First-principles data

| compound | space group | case | method | remark | result | experiment |
|---|---|---|---|---|---|---|
| trigonal InZn₆Y₂ | No. 164 | - | PET-MAD-S 1.6 (machine-learned potential) | - | second-order elastic constant C44 34.63 GPa; Poisson's ratio (Hill) 0.337; polycrystalline longitudinal elastic wave velocity vl 3.940 km/s; polycrystalline transverse sound velocity 1.954 km/s; Debye temperature from elastic wave velocities 246.6 K | - |
| AgIn2SbTe2 | I-4m2 | - | rVV10 | - | E_form -0.16 eV per atom | - |
| Ba2SrCaCu | P4/mmm | - | DFT (r2SCAN) | - | phonon-limited basal-plane resistivity at room temperature 47.44 μΩ cm; ρph(300 K) along c 50.41 μΩ cm; λep 0.250; mean free path le of conduction electrons at room temperature 8.540 nm | - |
| orthorhombic ordered HfTa₀.₅Nb₀.₅Ge | No. 71 | +1.5% shear strain between [001] and [010] | DFT (r2SCAN) | without LO-TO splitting | maximum zone-center phonon frequency (no LO-TO splitting) 281 cm^-1 | - |
| tetragonal Al₂PdFe | No. 123 | - | DFT (r2SCAN) | - | lowest optical-branch frequency at the BZ center (negative for an imaginary mode) 148.7 cm^-1 | - |
| tetragonal Ag₂YLa | No. 123 | - | DFT (r2SCAN) | - | lattice parameter a 3.698 Å; c lattice constant 7.521 Å; ρ 7.161 g/cm^3; average nearest-neighbour interatomic distance 3.166 Å | - |
| hcp Ag | P63/mmc | -2% biaxial strain in the (11-20) plane | v2-sregTM | - | density of states N(E) averaged over approximately EF ± 0.2 eV 0.280 states/eV per atom; average vF 13.39 10⁵ m/s | - |
| tetragonal Bi₂MgSrCs₂ | No. 115 | - | HSE12 | - | me* 0.13 m_e | - |
| hexagonal W₃Nb₂C₂N₃ | No. 187 | - | hybrid DFT (HSE06) | - | calculated energy band gap 0.00 eV | - |
| rhombohedral ordered Mg₀.₂₅Zn₀.₇₅S₀.₅Se₀.₅ | No. 160 | +1% uniaxial strain along [0001] | DFT (r2SCAN) | - | strain-induced change in total energy 0.720 meV atom⁻¹; uniaxial stress (tension positive) 1.057 GPa | - |
| orthorhombic ordered Ga₀.₂₅Al₀.₇₅P₀.₇₅As₀.₂₅ | No. 25 | - | r2SCAN0 | - | calculated energy band gap 2.92 eV | - |
| monoclinic GaInB₃P₅ | No. 8 | - | DFT (r2SCAN) | - | calculated min. direct gap 0.646 eV | - |
| rhombohedral InScS₂ | No. 160 | - | PET-OMat-S (machine-learned potential) | - | E_form -1.31 eV per atom | - |
| W | Im-3m | -0.5% uniaxial strain along [111] | optB86b-vdW | - | calculated energy band gap 0.00 eV | unstrained W (Im-3m): band gap 0 eV (a metal, no gap) |
| RbKTl2Br4 | P2/m | - | mBEEF | - | E_form -1.55 eV per atom | - |
| rhombohedral ScLuSe₂ | No. 166 | - | PET-MAD-S 1.6 (machine-learned potential) | - | mean atomic volume 21.3 Å^3/atom | - |
| orthorhombic Al₅GaP₆ | No. 21 | - | DFT (r2SCAN) | - | bulk modulus B0 91 GPa | - |
| trigonal Mo₄W₃Ta₂ | No. 164 | - | DFT (r2SCAN) | - | lattice parameter a 4.492 Å; c lattice constant 8.319 Å; ρ 14.82 g/cm^3; average nearest-neighbour interatomic distance 2.728 Å | - |
| rhombohedral ordered In₀.₇₅Al₀.₂₅As₀.₇₅Sb₀.₂₅ | No. 160 | - | HISS | - | me* 0.06 m_e | - |
| tetragonal Co₈Mo | No. 139 | - | DFT (PBEsol) | - | bulk modulus B0 250 GPa | - |
| TaAl3 | P4/mmm | - | DFT (PBEsol) | - | mean atomic volume 16.4 Å^3/atom | TaAl3 (I4/mmm): volume 15.75 Å³/atom (293 K, diffraction) |
| orthorhombic GaIn₂Ca₃ | No. 65 | - | DFT (r2SCAN) | - | density of states N(E) averaged over approximately EF ± 0.2 eV 0.409 states/eV per atom; isotropically averaged Drude plasma energy 6.122 eV; direction-averaged ρλ 12.62 10⁻¹⁶ Ω m² | - |
| orthorhombic ordered BaMg₀.₅Cd₁.₅Ge₂ | No. 21 | - | DFT (r2SCAN) | - | mean atomic volume 24.9 Å^3/atom | - |
| BaCu2HfTe4 | I222 | - | PET-OMAD-S (machine-learned potential) | - | E_form -0.57 eV per atom | - |